Ta-Ti-Mo compound TaTiMo₂ (C2/m) / RPA@r2SCAN / formation energy: -0.05 eV/atom
Nb-Al-Co compound NbAlCo₄ (F4̄3m) / r2SCAN (remark: doubtful) / formation energy: -0.17 eV/atom
Ba₂ZnSi (barium zinc silicide) (R3m) / r2SCAN+SOC / formation energy: -0.37 eV/atom
Sc₂YAl₂N₅ (scandium yttrium aluminum nitride) (R3m) / SevenNet-0+D3(BJ) (machine-learned potential) / formation energy: -1.64 eV/atom
Y-Pd-Zn compound Y₃PdZn₂ (P3̄m1) / LDA / formation energy: -0.54 eV/atom
KRbLaYTe₄ (P2/m) / r2SCAN+D3(BJ)-ATM / formation energy: -1.71 eV/atom
Ta-Nb-Rh compound Ta₃NbRh₄ (I4/mmm) / PET-OMat-S (machine-learned potential) / formation energy: -0.45 eV/atom
Cs2AlH5 (P4/mmm) / LDA / formation energy: -0.48 eV/atom
IrPtGe₄ (iridium platinum germanide) (P4/mmm) / MS0 / formation energy: -0.40 eV/atom
Sn₃GeSe₈ (P2/m) / LDA (remark: doubtful: it includes the strain energy of another functional's geometry) / formation energy: -0.23 eV/atom
LaInOTe₂ (Aem2) / r2SCAN / formation energy: -1.80 eV/atom
TaNbCSn (P3̄m1) / r2SCAN+SOC / formation energy: -0.46 eV/atom
Pb₄SeS₂Te (C2/m) / r2SCAN+rVV10+SOC / formation energy: -0.53 eV/atom
Ba₂SrV₂O₈ (barium strontium vanadium oxide) (R3̄m) / r2SCAN / formation energy: -3.12 eV/atom
Zr-Ag-Au compound ZrAgAu (I4mm) / PBEsol / formation energy: -0.39 eV/atom
Fe₄TiSi₃ (iron titanium silicide) (P4/mmm) / RPA@r2SCAN / formation energy: -0.46 eV/atom
ZnFe7N2 (I4/mmm) / rev-vdW-DF2 (remark: doubtful: it includes the strain energy of another functional's geometry) / formation energy: 0.01 eV/atom
Na₂In₃Br₅ (sodium indium bromide) (C2/m) / rev-vdW-DF2 (remark: doubtful: it includes the strain energy of another functional's geometry) / formation energy: -1.28 eV/atom
MoCdInF₆ (molybdenum cadmium indium fluoride) (P312) / MS-PBEl / formation energy: -1.98 eV/atom
Ni₂ZrGe₂ (nickel zirconium germanide) (I4/mmm) / HSE06 / formation energy: -0.64 eV/atom
TaMoSi2 (Pmm2) / PET-MAD-S 1.6 (machine-learned potential) (remark: doubtful: it relaxed to a cell whose proportions differ from the given one's by over 8%) / formation energy: -0.23 eV/atom
Au-Ag-Pd-Sn compound Au₂AgPd₂Sn (P4̄m2) / PBEsol / formation energy: 0.02 eV/atom
pyrite-type SiAs2 (Pa-3) / PBEsol / formation energy: -0.01 eV/atom; vs measured: SiAs2 (Pbam): formation enthalpy -11.1 kJ/mol (298 K, direct synthesis drop calorimetry)
CuPt-ordered GaAlAs₂ / PBEsol / formation energy: -0.37 eV/atom
Li-Pd compound Li₅Pd (P6̄2m) / LDA / formation energy: -0.18 eV/atom
Sr2BrCl3 (P-4m2) / LDA / formation energy: -2.67 eV/atom
La-Sr-Pd-Ag compound LaSrPdAg (Amm2) / LAK (remark: doubtful: it includes the strain energy of another functional's geometry) / formation energy: -0.42 eV/atom
Ta-Nb-Au compound Ta₅Nb₃Au₂ (Amm2) / PBEsol / formation energy: -0.07 eV/atom
Ba-Mg-Pd-Cd compound BaMgPd₂Cd₂ (P3̄m1) / PET-OMAD-S (machine-learned potential) / formation energy: -0.42 eV/atom
Cu4LiI5 (R-3m) / PBEsol / formation energy: -0.32 eV/atom
ScLaO₃ (scandium lanthanum oxide) (C2/c) / PBEsol / formation energy: -3.59 eV/atom
In2Al2PSb3 (P-4m2) / PET-OMAD-S (machine-learned potential) / formation energy: -0.11 eV/atom